DFT results

We ran DFT-PBE on Y2CH2 in P-3m1 and found that its magnetic moment is 0.00 μB/atom.
We ran G0W0 with the Bethe-Salpeter equation (from r²SCAN) on K2Si4O9 in P63/m and found that its G0W0-BSE energy of the first direct exciton is 7.75 eV and its theoretical E_b of the optical-gap exciton is 0.88 eV.
We ran DFT-r2SCAN on Mg3PoSe2 in Cmc21 and found that its ε_∞ (r2SCAN) is 4.92.
We ran DFT-r2SCAN on RuUPN in P4/nmm and found that its largest site-resolved magnetic moment is 1.43 μB, its magnetization is 0.33 T, its absolute value of the spin polarization at E_F is 61 % and its lowest energy among non-FM spin configurations, referenced to FM is 37 meV per magnetic atom.
We ran r²SCAN+rVV10 on RhBiTe in P213 and found that its cell volume per atom is 23.3 Å³/atom.
We ran DFT-r2SCAN on ReOs3B2 in P3m1 and found that its rigidity modulus is 259 GPa and its Young's modulus E is 636 GPa.
We ran DFT-PBE on parkerite-type Bi2Ni3Se2 and found that its enthalpy of formation is -0.23 eV per atom.
We ran DFT-PBE on NaCrS2 in R3m and found that its D_calc is 3.18 g/cm^3, its signed distance to the hull of all other phases (positive above) is 15 meV atom⁻¹ and its atomization energy per atom is 3.78 eV per atom. Experiment gives NaCrS2 (caswellsilverite, R-3m) a density of 3.3 g/cm³ (calculated from cell, X-ray).
When BiP6F3 in P-1 is calculated with r²SCAN+rVV10, the cell volume per atom is 17.5 Å³/atom.
We ran DFT-PBEsol on CeNi2Cu2Al in Cmmm and found that its common logarithm of the Kondo scale T_K in K is 3.5, its Kondo-model probability of an empty cerium 4f shell is 42 % and its energy-averaged 4f-shell hybridization (−3 eV ≤ E − E_F ≤ 0) is 156 meV.
When HgPdCs2 in Fm-3m is calculated with DFT-HSE06, the theoretical energy band gap is 0.00 eV.
We ran DFT-r2SCAN on Rh4Co3Fe in Im-3m and found that its cell volume per atom is 13.0 Å³/atom.
When Cs2SnSe3 in Cmcm is calculated with DFT-HSE06, the theoretical smallest valence-to-conduction band separation at the same k-point is 1.35 eV.
When L12 Mn3Ge is calculated with DFT-r2SCAN, the largest site-resolved magnetic moment is 3.51 μB, the magnetization is 0.00 T, the absolute value of the spin polarization at E_F is 0.0 % and the lowest energy among non-FM spin configurations, referenced to FM is -115 meV per magnetic atom. As measured, Mn3Ge (Pm-3m) has an ordered moment of 0.87 μB (powder, for Mn, saturation magnetisation per Mn). As measured, Mn3Ge (D0_22, I4/mmm) has a saturation magnetisation of 0.09 T (298 K).
When Nb3VS6 in P6322 is calculated with DFT-r2SCAN, the current spin polarization along the optimal direction is 0.0 %, the maximum altermagnetic splitting ΔE_max is 0.03 eV and the stabilization energy of the best altermagnetic state over the best non-altermagnetic state is 1.4 meV per magnetic atom.
We ran r²SCAN+rVV10 on PdCl2 in P21/c and found that its enthalpy of formation is -0.64 eV per atom. In experiments on PdCl2 (phase not stated), the formation enthalpy is -198.7 kJ/mol (298 K).